Simulation summary

4H-Ag (P63/mmc), -4.5% biaxial strain in the (0001) plane, other dimensions held / r²SCAN / near-Fermi-level density of states (DOS, window half-width ≈ 0.2 eV) 0.250 states/eV per atom / average Fermi velocity 14.80 10⁵ m/s / ħω_p (directional average) 9.542 eV / ħω_p,ab 9.616 eV / c-axis Drude plasma frequency 9.392 eV / orientation-averaged ρλ product 8.154 10⁻¹⁶ Ω m² [lab value: unstrained Ag (Fm-3m): plasma energy 8.88 eV (Drude fit to reflectance), plasma energy 9.02 eV (Drude fit to optical data), plasma energy 9.2 eV (Drude plasma energy)]
cubic ScAgSn (F-43m) / LDA / near-Fermi-level density of states (DOS, window half-width ≈ 0.2 eV) 0.145 states/eV per atom
rutile-type IrO2 / GGA-PBEsol / near-Fermi-level density of states (DOS, window half-width ≈ 0.2 eV) 0.477 states/eV per atom / arithmetic mean of the Voigt and Reuss shear moduli 102.7 GPa / VRH-averaged elastic modulus E 276.6 GPa / C11 332.5 GPa / C12 281.8 GPa / C13 220.5 GPa
B1 LaTe / PBE+D3(BJ) / near-Fermi-level density of states (DOS, window half-width ≈ 0.2 eV) 0.581 states/eV per atom / average Fermi velocity 8.153 10⁵ m/s
orthorhombic CaGe (Cmcm) / GGA-PBEsol / near-Fermi-level density of states (DOS, window half-width ≈ 0.2 eV) 0.439 states/eV per atom / ħω_p (directional average) 3.206 eV
Hf2MoC2N (I4mm) / rev-vdW-DF2 / near-Fermi-level density of states (DOS, window half-width ≈ 0.2 eV) 0.352 states/eV per atom
hexagonal MoZn3 (P63/mmc) / GGA-PBEsol (remark: doubtful) / near-Fermi-level density of states (DOS, window half-width ≈ 0.2 eV) 0.273 states/eV per atom
cubic PbGe (F-43m) / GGA-PBEsol / near-Fermi-level density of states (DOS, window half-width ≈ 0.2 eV) 0.170 states/eV per atom / average Fermi velocity 8.319 10⁵ m/s / arithmetic mean of the Voigt and Reuss shear moduli 17.74 GPa / VRH-averaged elastic modulus E 46.62 GPa / C11 58.91 GPa / C12 33.20 GPa
trigonal HfNbSi (P3m1), same cell size and shape as HfMoSi / GGA-PBE / near-Fermi-level density of states (DOS, window half-width ≈ 0.2 eV) 0.600 states/eV per atom / average Fermi velocity 4.568 10⁵ m/s
TiSi (Fm-3m) / GGA-PBEsol / near-Fermi-level density of states (DOS, window half-width ≈ 0.2 eV) 0.299 states/eV per atom / average Fermi velocity 3.510 10⁵ m/s / ħω_p (directional average) 2.430 eV / orientation-averaged ρλ product 34.91 10⁻¹⁶ Ω m²
fluorite-type LaH2, +3% equibiaxial strain in (001), other strain components zero / GGA-PBE / near-Fermi-level density of states (DOS, window half-width ≈ 0.2 eV) 0.328 states/eV per atom / average Fermi velocity 5.034 10⁵ m/s / E_strain 11.13 meV per atom / average in-plane normal stress (+ tensile, − compressive) 3.708 GPa
HfTi3N4 (P-6m2) / LDA / near-Fermi-level density of states (DOS, window half-width ≈ 0.2 eV) 0.317 states/eV per atom
tetragonal MoW2 (I4/mmm) / r²SCAN / near-Fermi-level density of states (DOS, window half-width ≈ 0.2 eV) 0.466 states/eV per atom / average Fermi velocity 7.621 10⁵ m/s / ħω_p (directional average) 7.702 eV / ħω_p,ab 7.690 eV / c-axis Drude plasma frequency 7.728 eV / orientation-averaged ρλ product 7.967 10⁻¹⁶ Ω m²
D022 TaAl3 (I4/mmm) / rev-vdW-DF2 / near-Fermi-level density of states (DOS, window half-width ≈ 0.2 eV) 0.157 states/eV per atom / average Fermi velocity 3.443 10⁵ m/s
rocksalt LaS (Fm-3m) / GGA-PBE / near-Fermi-level density of states (DOS, window half-width ≈ 0.2 eV) 0.588 states/eV per atom / average Fermi velocity 6.772 10⁵ m/s / ħω_p (directional average) 5.681 eV / orientation-averaged ρλ product 11.22 10⁻¹⁶ Ω m²
perovskite CaNiH3 / r²SCAN / near-Fermi-level density of states (DOS, window half-width ≈ 0.2 eV) 0.164 states/eV per atom
ZrV2C3 (I4/mmm), on the lattice of ZrTa2C3 / GGA-PBE / near-Fermi-level density of states (DOS, window half-width ≈ 0.2 eV) 0.680 states/eV per atom
hcp Y (P63/mmc) / GGA-PBE / near-Fermi-level density of states (DOS, window half-width ≈ 0.2 eV) 1.965 states/eV per atom
YB6 (Pm-3m) / TPSS / near-Fermi-level density of states (DOS, window half-width ≈ 0.2 eV) 0.120 states/eV per atom
tetragonal TaTiNbN3 (I4mm) / LAK / near-Fermi-level density of states (DOS, window half-width ≈ 0.2 eV) 0.427 states/eV per atom
D022 TiAl3, uniaxial strain ∥ [110]: +2%, transverse dimensions constant / GGA-PBEsol / near-Fermi-level density of states (DOS, window half-width ≈ 0.2 eV) 0.461 states/eV per atom / average Fermi velocity 4.426 10⁵ m/s / ħω_p (directional average) 4.176 eV / orientation-averaged ρλ product 14.35 10⁻¹⁶ Ω m² / E_strain 5.098 meV per atom / uniaxial stress (tension positive) 5.141 GPa
HfTi2CN2 (P-3m1) / GGA-PBEsol / near-Fermi-level density of states (DOS, window half-width ≈ 0.2 eV) 0.332 states/eV per atom / arithmetic mean of the Voigt and Reuss shear moduli 187.1 GPa / VRH-averaged elastic modulus E 454.6 GPa / C11 500.2 GPa / C12 122.2 GPa / C13 164.3 GPa
rock-salt ScP (Fm-3m), at 16 GPa / PW91 / near-Fermi-level density of states (DOS, window half-width ≈ 0.2 eV) 0.130 states/eV per atom
tetragonal SrPd2Ge2 (I4/mmm) / GGA-PBE / near-Fermi-level density of states (DOS, window half-width ≈ 0.2 eV) 0.556 states/eV per atom
B11 ZrAg (P4/nmm), +1.2% uniaxial strain along [110] / rVV10 / near-Fermi-level density of states (DOS, window half-width ≈ 0.2 eV) 0.594 states/eV per atom / average Fermi velocity 4.498 10⁵ m/s / E_strain 1.191 meV per atom / uniaxial stress (tension positive) 1.492 GPa
cubic ScSe (Fm-3m), same cell size and shape as ScS / RPBE / near-Fermi-level density of states (DOS, window half-width ≈ 0.2 eV) 0.530 states/eV per atom / average Fermi velocity 7.246 10⁵ m/s / ħω_p (directional average) 6.447 eV / orientation-averaged ρλ product 9.037 10⁻¹⁶ Ω m²
MoHfC2 (P-3m1), on the lattice of MoVC2 / GGA-PBE / near-Fermi-level density of states (DOS, window half-width ≈ 0.2 eV) 0.647 states/eV per atom / average Fermi velocity 3.216 10⁵ m/s
tetragonal TiNbC2 (P4/mmm) / revTPSS / near-Fermi-level density of states (DOS, window half-width ≈ 0.2 eV) 0.316 states/eV per atom / average Fermi velocity 6.491 10⁵ m/s
rhombohedral Ga2PSb (R-3m), same cell size and shape as In2PSb / LDA / near-Fermi-level density of states (DOS, window half-width ≈ 0.2 eV) 0.525 states/eV per atom / average Fermi velocity 7.971 10⁵ m/s
VMn (Pm-3m) / GGA-PBEsol / near-Fermi-level density of states (DOS, window half-width ≈ 0.2 eV) 0.351 states/eV per atom / average Fermi velocity 5.314 10⁵ m/s / arithmetic mean of the Voigt and Reuss shear moduli 127.9 GPa / VRH-averaged elastic modulus E 330.6 GPa / C11 532.9 GPa / C12 131.9 GPa
Nb (Im-3m), at 10 GPa / LDA / near-Fermi-level density of states (DOS, window half-width ≈ 0.2 eV) 1.387 states/eV per atom / average Fermi velocity 6.042 10⁵ m/s / ħω_p (directional average) 9.983 eV / orientation-averaged ρλ product 3.654 10⁻¹⁶ Ω m² [lab value: Nb (Im-3m) at ambient pressure: plasma energy 7.21 eV (from infrared Drude fit, optical), product of resistivity and mean free path 3.72 10⁻¹⁶ Ω m² (the material constant of Mayadas et al.)]
PdTe2 (P-3m1) / r²SCAN / near-Fermi-level density of states (DOS, window half-width ≈ 0.2 eV) 0.450 states/eV per atom / average Fermi velocity 6.806 10⁵ m/s / ħω_p (directional average) 5.345 eV / ħω_p,ab 5.498 eV / c-axis Drude plasma frequency 5.025 eV / orientation-averaged ρλ product 13.93 10⁻¹⁶ Ω m² [lab value: plasma energy 4.5 eV (roughly, in the basal plane, at a low temperature, from the optical conductivity's spectral weight, on a single crystal), plasma energy 4.5 eV (in the basal plane, 10 K, infrared reflectivity)]